First-principles data

* Li2NaInCl6 (space group R3, rhombohedral), -2.4% (10-10) biaxial strain: DFT-PBEsol atomic volume 21.1 A^3/atom
* KCdTlCl6 (space group P312, trigonal): DFT (r2SCAN) softest optical mode frequency at q = 0 (negative if unstable) 47.68 cm⁻¹
* K2Li2ThO4 (space group C2/m, monoclinic), -1.5% (001) biaxial strain: DFT-PBEsol E_strained − E_unstrained 2.397 meV/atom, avg. in-plane stress (+ = tension) -1.600 GPa
* Li2NaZnF6 (space group Fm-3m): DFT-PBEsol (remark: doubtful: the average over energy may be far from the value at the Fermi level itself, and can even change the other way) mean density of states in a window of roughly ±0.2 eV centred on EF 0.823 states/eV per atom
* Co3NiGeSi3 (space group R3, rhombohedral): DFT (r2SCAN) softest optical mode frequency at q = 0 (negative if unstable) 172.8 cm⁻¹
* InAlSb2 (space group R3m, rhombohedral): DFT (r2SCAN) softest optical mode frequency at q = 0 (negative if unstable) 31.08 cm⁻¹
* NaAgCdGeO4 (space group I-4): SevenNet-l3i5 (machine-learned potential) C44 21.24 GPa, Poisson's ratio νH in the Hill approximation 0.382, polycrystalline longitudinal elastic wave velocity vl 4.482 km s⁻¹, polycrystalline transverse sound velocity 1.961 km s⁻¹, Debye temperature from elastic wave velocities 265.5 K
* RbCa3ZnPAs2 (space group Pmm2, orthorhombic): PET-OMAD-S (machine-learned potential) softest optical mode frequency at q = 0 (negative if unstable) -57.01 cm⁻¹
* double perovskite Ba2ScNbO6 (space group Fm-3m, cubic): SevenNet-l3i5 (machine-learned potential) (remark: without LO-TO splitting) ω_max(Γ) 757 cm⁻¹
* SrIrNi (space group Imma, orthorhombic): hybrid DFT (HSE06) (remark: without LO-TO splitting) ω_max(Γ) 199 cm⁻¹
* Ca3SnGe2Te6 (space group P1, triclinic): AM05 hole eff. mass (directional harmonic avg.) 0.150 m_0
* YCuAg (space group C2/m, monoclinic): vdW-DF2 mean density of states in a window of roughly ±0.2 eV centred on EF 0.521 states/eV per atom
* PbSnTeSe (space group P21/m, monoclinic), [100], [010] shear strain component = +2.4%: DFT-PBEsol (remark: doubtful: the gap is so narrow that the bands may be crossed or inverted) calculated band-gap energy 0.03 eV
* 1T-SnSe2 (space group P-3m1), at 1 GPa: DD-r2SCANH calculated minimum direct band gap 1.959 eV; vs lab value: SnSe2 (CdI2 type (C6), P-3m1) at ambient pressure: smallest direct gap = 1.62 eV (direct transition, optical absorption)
* In3GaP2Sb2 (space group R3m, rhombohedral): SevenNet-0 (machine-learned potential) (remark: without LO-TO splitting) ω_max(Γ) 336 cm⁻¹
* tellurium (space group P41, tetragonal): r2SCAN+D3(BJ) calculated minimum direct band gap 0.665 eV; vs lab value: Te (P3121): band gap = 0.33 eV
* Sb2ScAlO6 (space group R3m, rhombohedral): HSE06+BSE index of refraction n at a wavelength of 589 nm accounting for electron-hole attraction 2.344
* Ca2PBr (space group R-3m, rhombohedral): PET-OMAD-S (machine-learned potential) (remark: without LO-TO splitting) ω_max(Γ) 263 cm⁻¹
* SrZn2O3 (space group Cmmm): DFT (r2SCAN) electron effective mass 0.35 m_0
* A15 Nb3Bi: DFT-PBEsol Poisson's ratio νH in the Hill approximation 0.314, polycrystalline longitudinal elastic wave velocity vl 5.029 km s⁻¹, polycrystalline transverse sound velocity 2.621 km s⁻¹, Debye temperature from elastic wave velocities 329.1 K
* CuPt-ordered InGaP2: OFR2 structural energy difference relative to the P-4m2 form 11.79 meV/atom
* Sc2Ni2Te (space group P-6m2, hexagonal), using the Y2Ni2Te cell parameters: DFT-PBEsol average nearest-neighbor distance 2.703 Å, average distance from the Sc site to its 9 nearest neighbors 2.972 Å
* Cd5S4Se (space group Cm, monoclinic), +3% [010] uniaxial strain: Stillinger-Weber (force field) E_strained − E_unstrained 6.770 meV/atom, uniaxial stress σ (positive in tension) 2.809 GPa
* Zr2Si2TeSe (space group P4mm, tetragonal), -2% (110) biaxial strain: mBEEF (remark: doubtful: it relaxed to a cell whose proportions differ from the given one's by over 8%) atomic volume 22.0 A^3/atom